{"formula": "CrVO4-type AlPO4", "xc": "PBEsol", "cell volume per atom [Å³/atom]": 10, "expt.": "AlPO4 (P3121): volume 12.86 Å³/atom (diffraction)"}
{"formula": "ordered W0.375Mo0.625", "sg": "Fmmm", "xc": "WC", "cell volume per atom [Å³/atom]": 16}
{"formula": "CdZnSeTe", "sg": "R3m", "xc": "PET-OMAD-S (machine-learned potential)", "cell volume per atom [Å³/atom]": 28}
{"formula": "Ti4AuC2Sb", "sg": "P-6m2", "xc": "PET-OMat-S (machine-learned potential)", "cell volume per atom [Å³/atom]": 15}
{"formula": "B1 BaTe", "case": "+0.75% biaxial strain in the (001) plane", "xc": "PET-MAD-S 1.6+D3(BJ) (machine-learned potential)", "cell volume per atom [Å³/atom]": 43, "expt.": "unstrained BaTe (Fm-3m): volume 42.62 Å³/atom (diffraction)"}
{"formula": "Ti4NbV3Si4", "sg": "I-42m", "xc": "SevenNet-l3i5 (machine-learned potential)", "cell volume per atom [Å³/atom]": 15}
{"formula": "CaYAgZn", "sg": "F-43m", "xc": "r2SCAN", "cell volume per atom [Å³/atom]": 24}
{"formula": "MoCu3", "sg": "Fm-3m", "xc": "r2SCAN", "cell volume per atom [Å³/atom]": 13}